Simulation summary

According to HSE06, HgAu$_2$S$_2$ [C2/c, no. 15] has a computed smallest valence-to-conduction band separation at the same k-point of 2.82 eV.
At the r2SCAN level, LaAuIn [P-62m] shows a theoretical density of 9.81 g/cm^3, an E$_{hull}$ (compound itself excluded from the hull) of -44 meV atom⁻¹, a cohesive energy E$_c$ of 4.12 eV/atom and a DOS at the Fermi level of 0.44 per eV per atom.
At the r2SCAN+rVV10 level, stibiocolumbite (NbSbO$_4$) shows an atomic volume of 13.4 Å^3/atom. Experimentally, it has a volume of 13.47 Å³/atom (diffraction).
According to r2SCAN+rVV10, K3Au4Te4 [P-6m2] (no spin) has a bulk modulus B of 32 GPa.
At the r2SCAN+rVV10 level, Rb$_3$TiS$_3$Br [P6$_3$, no. 173] shows a magnetic moment per atom of 0.00 μB per atom.
According to PBEsol, La$_{13}$Rh$_4$Sb$_9$Te$_4$ [R3, no. 146] has an atomic volume of 30.4 Å^3/atom.
At the r2SCAN+rVV10 level, Cu2TcOCl4 [P4/m] shows a magnetic moment per atom of 0.06 μB per atom.
At the r2SCAN+rVV10 level, LiZr$_3$Te$_6$ [R-3, no. 148] shows a magnetic moment per atom of 0.00 μB per atom.
According to r2SCAN, PdTa2O6 [P42/mnm] has a max. atomic moment of 1.27 μ_B, a magnetisation μ$_{0M}$ of 0.00 T and a lowest energy among non-FM spin configurations, referenced to FM of -32.2 meV per magnetic atom.
At the r2SCAN level, Li3RhO3 [Cm] shows an E$_{form}$ of -1.64 eV/atom.
According to r2SCAN, LaMg$_2$Hg [Fm-3m, no. 225] has an E$_{form}$ of -0.22 eV/atom.
According to r2SCAN, Li$_4$Ir$_3$SnC [P6$_3$, no. 173] has an E$_{form}$ of -0.18 eV/atom.
According to r2SCAN+rVV10, TlMn$_3$O$_6$ [C2/m, no. 12] has a max. atomic moment of 3.16 μ_B, a magnetisation μ$_{0M}$ of 0.00 T and a lowest energy among non-FM spin configurations, referenced to FM of -47 meV per magnetic atom.
At the r2SCAN+D4 level, YGaTe$_2$ [P-3m1, no. 164] shows a theoretical density of 5.41 g/cm^3, an E$_{hull}$ (compound itself excluded from the hull) of 145 meV atom⁻¹ and a DOS at the Fermi level of 0.04 per eV per atom.
At the r2SCAN level, BaPd3As2 [P6/mmm] shows an E$_{form}$ of -0.64 eV/atom.
According to r2SCAN, CaCoNi$_3$B [P6/mmm, no. 191] has an atomic volume of 12.5 Å^3/atom.
At the r2SCANh level, BaSrTiTcO6 [F-43m] shows a magnetic moment per atom of 0.00 μB per atom.
At the r2SCAN level, Li$_2$IBr [R-3m, no. 166] shows an atomic volume of 24.0 Å^3/atom.
According to r2SCAN, LiBaAgS$_2$ [P4$_2$/mmc, no. 131] has a theoretical density of 4.85 g/cm^3, an E$_{hull}$ (compound itself excluded from the hull) of 38 meV atom⁻¹ and a cohesive energy E$_c$ of 3.92 eV/atom.
According to r2SCAN, Cs$_5$Cu$_4$O$_9$ [Immm, no. 71] has an E$_{form}$ of -1.09 eV/atom.
According to HSE06, RhTe$_6$I$_3$ [R-3c, no. 167] has a computed bandgap energy of 1.47 eV.
At the r2SCAN+U level, manganese trifluoride [I4$_1$22, no. 98] shows a magnetic moment per atom of 0.00 μB per atom.
At the spin-polarised G0W0 from HSE06 level, AgCrF$_6$ [P-1, no. 2] shows an onset of empty d states above E$_C$ in HSE06-based G0W0 of 0.00 eV.
At the r2SCAN with spin-orbit coupling, by independent particles and with the shift to HSE06's gap, where absorption reaches 1 per μm level, Bi2CuO2Br3 [Cmcm] (gap: HSE06, wavelength: 589, thickness: 500) (remark: by direct transitions alone, 1.27 eV above the indirect gap) shows an optical absorption edge (taken at α = 1 μm⁻¹, SOC included) of 2.41 eV.